Formula; Space group; Case; experiment; Theory; Remark; Result
Ni2GaGe4; P4/mbm, no. 127; -; -; DFT (PBE); -; magnetic moment 0.0 μB/atom
RhCd2; P4/mmm, no. 123; +1.6% isotropic strain within the (001) plane; -; MACE-MPA-0 (machine-learned potential); -; "energy relative to the unstrained cell 3.171 meV/atom; mean in-plane stress, positive in tension 1.421 GPa"
SiZr3O8; Pmmm; -; -; PBE0; -; calculated smallest direct gap 3.595 eV
Al2PAs; P3m1, no. 156; -; -; DFT (r2SCAN); without LO-TO splitting; highest zone-center phonon 462 cm-1
SiGe5N8; Pm, no. 6; -1.5% strain applied along the [010] axis; -; DFT (PBEsol); -; electron effective mass 0.30 m_e
ZnTe; F-43m; -0.75% biaxial strain in the (001) plane; unstrained ZnTe (zinc blende, F-43m): highest zone-centre phonon = 177 cm⁻¹ (single crystal, 300 K, off-resonance Raman); DFT (PBE); without LO-TO splitting; highest zone-center phonon 172 cm-1
SnMgO2; -; free-standing 2D crystal, strained +2% along both in-plane axes; -; DFT-LDA; doubtful: it relaxed to a cell whose proportions differ from the given one's by over 8%; ionization potential 5.0 eV
TaC; R3m, no. 160; -; -; DFT (PBEsol); -; density of states within about 0.2 eV of the Fermi level 0.455 states/eV per atom
NbWMo2S5Se3; -; sheet, -2% biaxial strain in its plane; -; DFT (PBE); -; "mean distance to the nearest neighbour 2.440 Å; height between the outermost atoms 3.527 Å; shortest distance from Mo to its first shell of neighbours 2.404 Å; longest distance from Mo to its first shell of neighbours 2.556 Å"
Al2B2N3Sb; Pmm2, no. 25; -; -; PBE+D3(BJ); -; density of states within about 0.2 eV of the Fermi level 0.120 states/eV per atom
TaCrN2; P-6m2, no. 187; -; -; DFT (PBEsol); -; "density of states within about 0.2 eV of the Fermi level 0.601 states/eV per atom; mean Fermi velocity 2.128 10⁵ m/s; spin polarisation near the Fermi level 61.45 %; largest spin moment on one atom 0.674 μB"
CuCo2S4; Fd-3m; at 2.5 GPa; -; DFT (PBEsol); -; density of states within about 0.4 eV of the Fermi level 0.447 states/eV per atom
Mg2CdZnS4; P4mm; at 3 GPa; -; DFT (PBEsol); -; volume 17 Å³/atom
SnSTe; -; free-standing 2D crystal; -; rev-vdW-DF2; -; density of states within about 0.2 eV of the Fermi level 0.687 states/eV per atom
NiInSn; P3m1, no. 156; -; -; DFT (PBEsol); -; volume 19 Å³/atom
LaScO3; P3m1; -; LaScO3 (Pnma): band gap = 6.0 eV (onset of optical conductivity); HSEsol; -; calculated smallest direct gap 5.354 eV
BaPbTiSnO6; P4_2/mmc, no. 131; -2.4% strain along [001], no Poisson relaxation; -; RPBE; -; electron effective mass 0.87 m_e
Hg2SSe; P3m1; -; -; PET-MAD-S 1.6 (machine-learned potential); -; bulk modulus 49 GPa
FeCo2Ni; P4/mmm, no. 123; -; -; EAM (force field); -; bulk modulus 161 GPa
orthorhombic SiSe2; Ibam, no. 72; +3% isotropic strain within the (100) plane; -; rev-vdW-DF2; -; lowest optical phonon at the zone centre (negative if imaginary) 53.33 cm⁻¹
FeCu3Co4Mn4Ni4; I4mm; at 5 GPa; -; DFT (r2SCAN); -; "density of states within about 0.4 eV of the Fermi level 0.685 states/eV per atom; spin polarisation near the Fermi level -36.33 %; largest spin moment on one atom 3.295 μB"
Sc4AlN5; I4/mmm, no. 139; +2% strain applied along the [100] axis; -; DFT (PBE); -; "lattice constant c 21.95 Å; density 4.132 g/cm³; mean distance to the nearest neighbour 2.148 Å; shortest distance from Al to its first shell of neighbours 2.062 Å; longest distance from Al to its first shell of neighbours 2.251 Å; mean transverse strain -0.344 %"
tetragonal TlS; I4/mcm; at 8 GPa; "TlS (TlSe type, I4/mcm) at ambient pressure: a = 7.77, c = 6.79 Å (normal conditions); TlS (tetragonal, I4/mcm) at ambient pressure: density = 7.61 g/cm³"; DFT (r2SCAN); -; "lattice constant a 7.338 Å; lattice constant c 6.663 Å; density 8.756 g/cm³; mean distance to the nearest neighbour 2.692 Å; shortest distance from Tl to its first shell of neighbours 2.537 Å; longest distance from Tl to its first shell of neighbours 3.331 Å"
InAlCdO4; R3m, no. 160; fixed InAlZnO4 cell; -; hybrid DFT (HSE06); -; calculated band gap 2.9 eV
InSbSe2Te; -; free-standing 2D crystal, fixed BiSbSe2Te cell; -; GLLB-SC; -; calculated band gap 1.2 eV
Au4NCl; I-4m2, no. 119; external pressure of 8 GPa; -; PET-OMAD-S (machine-learned potential); -; volume 17 Å³/atom
CdZnSeTe; R3m, no. 160; -3.6% isotropic strain within the (10-10) plane; -; PET-OMat-S (machine-learned potential); -; volume 28 Å³/atom
Ge3Si5; Amm2, no. 38; -0.8% strain applied along the [010] axis; -; Tersoff (force field); -; volume 21 Å³/atom
rock-salt ScSb; Fm-3m; -; volume = 25.14 Å³/atom (diffraction); DFT (PBEsol); -; volume 25 Å³/atom
HfGe2SiO8; Pmmm, no. 47; external pressure of 7.5 GPa; -; DFT (r2SCAN); -; hole mass (harmonic mean over directions) 1.707 m_e
Ga4P3As; P-4m2, no. 115; -2.4% isotropic strain within the (001) plane; -; GFN1-xTB (tight binding); -; lowest optical phonon at the zone centre (negative if imaginary) 63.47 cm⁻¹
Al2S3; Cc, no. 9; fixed Ga2S3 cell; unstrained Al2S3 (P61): band gap = 4.1 eV; GW (G0W0@PBE); -; calculated smallest direct gap 4.417 eV